Calculated properties

crystal; symmetry; system; method; remark; computed minimum vertical band gap [eV]; experimental value
In2CrO6; P-31m, No. 162; -; r²SCAN; -; 0.777; -
Cu2O; Pn-3m, No. 224; +1.5% uniaxial strain along [001]; r²SCAN; -; 0.650; unstrained Cu2O (Pn-3m): band gap 2.02 eV
rock-salt AlN; -; -; HSE06; -; 6.915; AlN (F-43m): smallest direct gap 5.93 eV (film, spectroscopic ellipsometry)
TiGeO4; Cmmm, No. 65; -0.8% biaxial strain in the (001) plane; GW (G0W0 from PBE); -; 2.732; -
ordered Sc0.875Al0.125N; C2/m, No. 12; -; PBEsol; doubtful: the gap is so narrow that the bands may be crossed or inverted; 1.041; -
Pb2TiSnO6; I4mm, No. 107; +1.6% biaxial strain in the (001) plane, other dimensions held; LDA; -; 2.353; -
Ba3ZrTi2O9; P4/mmm; -; HSE06; -; 3.401; -
MgZn5O6; R3, No. 146; -2% biaxial strain in the (0001) plane; HSE06@PBE; -; 2.849; -
CsTlCl3; Fm-3m, No. 225; -; r²SCAN; -; 1.810; -
Li4SrSe2I2; P4/mmm, No. 123; +1.5% shear strain between [001] and [100]; PBEsol; -; 1.987; -
Se; P3_121, No. 152; -0.75% biaxial strain in the (0001) plane; HSE06; -; 1.068; unstrained Se (P3221): smallest direct gap 1.95 eV (at an unstated temperature)
1T-SnSe2; -; -; GW (G0W0 from PBE); -; 1.363; smallest direct gap 1.97 eV (CdI2 type, single crystal, 77 K, allowed direct transitions, optical absorption edge)
Ca2SnO4; Pbam, No. 55; -1.5% uniaxial strain along [001]; r²SCAN; -; 3.627; unstrained Ca2SnO4 (Pbam): band gap 5.05 eV
ordered Mg0.6Zn0.4Se; I4/mmm, No. 139; -; r2SCANh; -; 1.519; -
ordered Sc0.5Al0.5N; P4/mmm, No. 123; -0.8% biaxial strain in the (100) plane; GW (G0W0 from PBEsol); -; 1.672; -
CdZn2S3; P3m1; +3% uniaxial strain along [11-20], other dimensions held; HSE06@PBE; -; 2.273; -